| Compound | Symmetry | System | Method | Remark | Result | measured |
|---|---|---|---|---|---|---|
| tetragonal PbTiO3 | P4mm | - | DFT-PBE | - | computed E_gap 1.7 eV | - |
| NiZrSi2 | Pmn21, #31 | +1.5% biaxial strain in the (100) plane | DFT-PBEsol | - | longest Zr bond length in the first coordination shell 3.430 Å; strain along the (100) plane normal -1.217 % | - |
| Ge2Sb4Se3Te5 | R3m | - | r2SCAN+rVV10 | doubtful: it includes the strain energy of another functional's geometry | ΔHf -0.1 eV/atom | - |
| CuMg2GeO4 | Cm, #8 | - | optB88-vdW | - | N(E) within ~0.2 eV of EF 0.306 states/eV per atom | - |
| LiO | P-62m | - | DFT-r2SCAN | - | hole effective mass (harmonic mean over directions) 1.463 mₑ | - |
| TiTaC2 | R-3m | +0.8% uniaxial strain along [1-100] | SevenNet-0 (machine-learned potential) | - | V/N 11 Å3/atom | - |
| ZrTa2 | I4/mmm | +3% uniaxial strain along [001] | PET-MAD-S 1.6 (machine-learned potential) | - | strain energy 1.854 meV per atom; longitudinal stress in uniaxial tension (+) or compression (−) 0.835 GPa | - |
| PbHgAuSb2 | Cm, #8 | - | DFT-PBEsol | - | density 10.40 g/cm3; average nearest-neighbour interatomic distance 2.782 Å; lattice parameter along the a axis 12.87 Å; unit-cell parameter b 3.972 Å; c-axis lattice parameter 12.19 Å; β angle of the conventional unit cell 119.6 deg | - |
| Cd3SeTe2 | Imm2, #44 | +1.5% biaxial strain in the (010) plane | WC | - | V/N 33 Å3/atom | - |
| WSnO5 | Pm, #6 | at 20 GPa | DFT-PBE | - | V/N 12 Å3/atom | - |
| AlIn2N3 | P3m1, #156 | - | DFT-PBEsol | - | bulk elastic modulus 152 GPa | - |
| Ga5InN6 | Cm, #8 | -0.5% biaxial strain in the (001) plane | GFN1-xTB (tight binding) | - | strain energy 0.329 meV per atom; average in-plane stress (tensile positive) -0.794 GPa | - |
| ZnMgF4 | I41/amd, #141 | - | DFT-PBE | doubtful | hole effective mass (harmonic mean over directions) 2.430 mₑ | - |
| HgBaO2 | R-3m, #166 | - | DFT-PBEsol | doubtful | V/N 23 Å3/atom | HgBaO2 (P6322): volume = 20.59 Å³/atom (diffraction) |
| InSbSe3 | R3m, #160 | at 2 GPa | PET-OMAD-S (machine-learned potential) | - | V/N 24 Å3/atom | - |
| AlIn2As3 | P3m1, #156 | - | PBE+D3(BJ) | - | shear modulus (VRH average) 29.57 GPa; Young's modulus E in the Hill approximation 75.97 GPa; C11 103.7 GPa; C12 38.82 GPa; C13 32.64 GPa; C33 113.5 GPa | - |
| AlGaF6 | R-3 | +2.25% biaxial strain in the (0001) plane | HSE06@PBE | - | computed E_gap 7.9 eV | - |
| BVCSn | P3m1, #156 | - | PET-OMat-S (machine-learned potential) | - | bulk elastic modulus 90 GPa | - |
| PbYPS | P4/mmm, #123 | -1.5% biaxial strain in the (001) plane | PW91 | - | V/N 24 Å3/atom | - |
| NiCo3Fe4 | Cmmm, #65 | - | DFT-PBE | - | longest Ni bond length in the first coordination shell 2.880 Å | - |
| SnCoCuPd | P3m1, #156 | - | DFT (LDA) | doubtful | N(E) within ~0.2 eV of EF 0.613 states/eV per atom | - |
| FeLiSb | P4/nmm, #129 | - | DFT-r2SCAN | - | ΔHf -0.3 eV/atom | - |
| ZrO2 | C2/m, #12 | - | HSE03 | - | computed E_gap 5.7 eV | ZrO2 (phase not stated): band gap = 5.8 eV |
| TiZrPb2O6 | I4mm, #107 | -1.6% biaxial strain in the (001) plane | DFT-r2SCAN | - | computed E_gap 2.6 eV | - |